{"compound": "TlI-type SnS", "method": "GW (G0W0@HSE06)", "calculated E_gap [eV]": 0.77, "observed": "SnS (alpha-SnS, orthorhombic Pnma): band gap 1.05 eV"}
{"compound": "KH2F3", "space_group": "C2/c", "method": "HSE06", "calculated E_gap [eV]": 9.64}
{"compound": "Mg2In5Bi", "space_group": "Pbam", "method": "r²SCAN", "calculated E_gap [eV]": 0.00}
{"compound": "CsK2TcO4", "space_group": "I-42m", "method": "HSE06", "calculated E_gap [eV]": 2.61}